crystal & space group & system & method & remark & result & experiment \\
\hline
Lu5Sn3 & P63/mcm & - & PBE+D3 & - & unit-cell edge length a 8.675 Å; c 6.277 Å & - \\
tetragonal calcium tungsten oxide & - & - & PBE0 & - & unit-cell edge length a 5.259 Å; c 11.399 Å & a = 5.246, c = 11.349 Å (scheelite) \\
chromium aluminium carbide MAX phase & No. 194 & - & DFT-r2SCAN & - & cohesive energy E$_{coh}$ 4.67 eV per atom & - \\
InAs (indium(III) arsenide) & - & - & MS2 & - & V/N 28.3 A^3/atom & volume 27.79 Å³/atom (diffraction) \\
olivine cobalt(II) orthosilicate & - & - & DFT (LDA) & - & B$_0$ 168 GPa & bulk modulus 148.2 GPa (olivine, single crystal, 298 K, adiabatic, Hill average of single-crystal constants, resonance) \\
NdGaO3 & Pnma & - & r²SCAN+D3 & - & longitudinal elastic wave velocity 6.43 km s⁻¹; shear sound velocity 3.48 km s⁻¹; Θ$_D$ 511 K & Debye temperature 514.2 K (77 K, from elastic constants, ultrasonic elastic constants) \\
YGa & Cmcm & - & MACE-MPA-0 (a learned potential that was trained on PBE), at its own relaxed structure and not DFT's & - & formation enthalpy -0.68 eV per atom & formation enthalpy -140 kJ/mol (powder, high-temperature direct synthesis calorimetry) \\
orthorhombic Cs$_2$MgGe$_3$Se$_8$ & No. 19 & - & r²SCANh & - & calculated lowest direct bandgap 2.60 eV & band gap 2.04 eV (orthorhombic) \\
calcium magnesium orthosilicate olivine & - & - & DFT-HSE06 & - & B$_0$ 108 GPa & bulk modulus 113 GPa (olivine, single crystal, 300 K, isothermal, K' fixed at 4, natural sample with minor Fe, high-pressure X-ray diffraction) \\
C1b MnNiSb & - & - & r²SCAN0 & - & calculated band gap E$_g$ 0.00 eV & band gap 0 eV (C1_b half-Heusler, metallic, no gap) \\
hambergite (Be$_2$(BO$_3$)(OH)) & - & - & DFT-PBEsol & - & low-frequency dielectric constant 4.9 & - \\
A15 trivanadium silicide & - & - & rVV10 & - & formation enthalpy -0.40 eV per atom & formation enthalpy -150.7 kJ/mol (cubic) \\
calcite calcium carbonate & - & - & DFT-HSE06 & - & calculated band gap E$_g$ 7.12 eV & - \\
orthorhombic trichromium dicarbide & - & - & vdW-DF2 & - & net magnetization 0.00 μ_B/atom & - \\
tetragonal Cr$_5$Si$_3$ & No. 140 & - & AM05 & - & V/N 11.4 A^3/atom & volume 12.18 Å³/atom (diffraction) \\
sillenite-type bismuth silicon oxide & - & - & vdW-DF2 & - & isotropic shear modulus 25.4 GPa; isotropic Young's modulus 65.2 GPa; isotropic Poisson's ratio 0.284; elastic modulus C$_{11}$ 101 GPa; elastic modulus C$_{12}$ 24.9 GPa; elastic modulus C$_{13}$ 24.9 GPa & shear modulus 33 GPa, Young's modulus 84 GPa, Poisson's ratio 0.28, C11 128 GPa (cubic, single crystal), C12 30.2 GPa \\
beta-pyrochlore RbOs$_2$O$_6$ & - & - & rev-vdW-DF2 & - & unit-cell edge length a 10.159 Å & a = 10.108 Å (2 K, diffraction) \\
rhombohedral RbTbSe$_2$ & No. 166 & - & DFT-PBEsol & - & unit-cell edge length a 4.185 Å; c 23.584 Å & a = 4.22, c = 23.631 Å (153 K, diffraction) \\
orthorhombic Ru$_2$Si$_3$ (diruthenium trisilicide) & No. 60 & - & HSEsol & - & calculated lowest direct bandgap 1.09 eV & band gap 0.84 eV (single crystal, photothermal deflection spectroscopy) \\
potassium red bronze (KMo$_3$O$_9$) & - & - & B3LYP & - & unit-cell edge length a 15.555 Å; unit-cell edge length b 7.662 Å; c 6.473 Å; angle β between lattice vectors a and c 92.70 degrees & - \\
MgZn2-type ScFe$_2$ & - & - & DFT-r2SCAN & - & unit-cell edge length a 4.988 Å & a = 4.954, c = 8.104 Å (powder, energy-dispersive XRD at zero pressure) \\
Ti3SiC2 & P63/mmc & - & MS2 & - & V/N 11.9 A^3/atom & volume 12.06 Å³/atom (diffraction) \\
thortveitite-type manganous pyrophosphate & No. 12 & geometry from r2SCAN with Grimme's D3 correction & DFT-HSE06 & on the structure from r²SCAN+D3 & electronic contribution to the dielectric constant 2.92 & - \\
beta-gallia & - & - & optB88-vdW & - & B$_0$ 161 GPa & bulk modulus 185 GPa (β, Voigt average from measured single-crystal stiffnesses) \\